[GFN1-xTB (tight binding)] hexagonal diamond Si (P63/mmc), +0.75% shear strain between [1-100] and [11-20]: theoretical smallest direct gap = 0.830 eV; vs expt.: unstrained Si (Fd-3m): smallest direct gap = 3.5 eV (298 K, at zone centre)
[MACE-MPA-0 (machine-learned potential)] orthorhombic B2Os, +1.2% (010) biaxial strain: volume = 9.1 Å³/atom; vs expt.: unstrained B2Os (Pmmn): volume = 9.14 Å³/atom (diffraction)
[WC] Al5W (P6322, #182): energy of formation = -0.16 eV/atom
[revPBE] CHfMo (P3m1, #156): energy of formation = -0.47 eV/atom
[GGA-PBE] cubic perovskite Br3CaCs: volume = 38.6 Å³/atom
[optB88-vdW] B2NP (P-4m2, #115): mean electron mass = 0.34 m_e
[GGA-PBEsol] zinc-blende AlP, +3% equibiaxial strain in (001), other strain components zero (remark: doubtful: the result may have an error that comes from the set-up or the analysis): mean electron mass = 0.35 m_e
[MACE-MPA-0 (machine-learned potential)] Ag3Ti (P4/mmm, #123) (remark: without LO-TO splitting): top optical phonon = 190 cm-1
[r²SCAN+SOC] CMoSiW (Pmm2, #25): volume = 12.9 Å³/atom
[MS2] Li3Sb (Fm-3m, #225): volume = 17.2 Å³/atom; vs expt.: volume = 17.64 Å³/atom (diffraction)
[r²SCAN+SOC] beta-brass (CuZn) (Pm-3m, #221): theoretical band gap = 0.00 eV; vs expt.: band gap = 0 eV (metallic, no gap)
[GGA-PBEsol] Ca2N2Zn (I4/mmm, #139), pressure: 4 GPa: volume = 15.0 Å³/atom; vs expt.: Ca2N2Zn (I4/mmm) at ambient pressure: volume = 16.26 Å³/atom (diffraction)
[PET-OMAD-S (machine-learned potential)] CsCl-type HgLa (Pm-3m, #221): volume = 28.2 Å³/atom; vs expt.: volume = 28.85 Å³/atom (diffraction)
[MACE-MPA-0 (machine-learned potential)] ZrPtGe (F-43m) (remark: without LO-TO splitting): top optical phonon = 205 cm-1
[AM05+SOC] TaTiC (P3m1), on the lattice of TaVC: density of states within about 0.2 eV of the Fermi level = 0.815 states/eV per atom, mean Fermi velocity = 3.099 10⁵ m/s
[PET-OMat-S (machine-learned potential)] NiW (Pm-3m, #221): volume = 13.5 Å³/atom
[GGA-PBEsol] ZrCu (P4/nmm): energy of formation = -0.14 eV/atom
[GW (G₀W₀@PBE)] zinc-blende SeZn, +2% (111) biaxial strain: theoretical smallest direct gap = 1.869 eV; vs expt.: unstrained SeZn (zincblende, F-43m): band gap = 2.82 eV (direct)
[GGA-PBEsol] CN3Nb4 (P4/mmm, #123): energy of formation = -1.04 eV/atom
[LAK] ScAg2Al (Fm-3m): density of states within about 0.2 eV of the Fermi level = 0.366 states/eV per atom, mean Fermi velocity = 5.992 10⁵ m/s
[PBE+D3] GeMgN2 (P3m1, #156), +3% (0001) biaxial strain: energy relative to the unstrained cell = 19.13 meV/atom, mean in-plane stress, positive in tension = 7.998 GPa
[TASK] wurtzite CdS: theoretical smallest direct gap = 2.724 eV; vs expt.: band gap = 2.4 eV (greenockite)
[rev-vdW-DF2] B2 TiOs (Pm-3m): Poisson's ratio (Hill average) = 0.270, longitudinal speed of sound in a polycrystal = 5.718 km/s, transverse speed of sound in a polycrystal = 3.211 km/s, elastic Debye temperature = 434.9 K
[PET-MAD-S 1.6 (machine-learned potential)] LiNbO2 (P63/mmc, #194), +0.75% (0001) biaxial strain: volume = 9.7 Å³/atom; vs expt.: unstrained LiNbO2 (P63/mmc): volume = 9.66 Å³/atom (diffraction)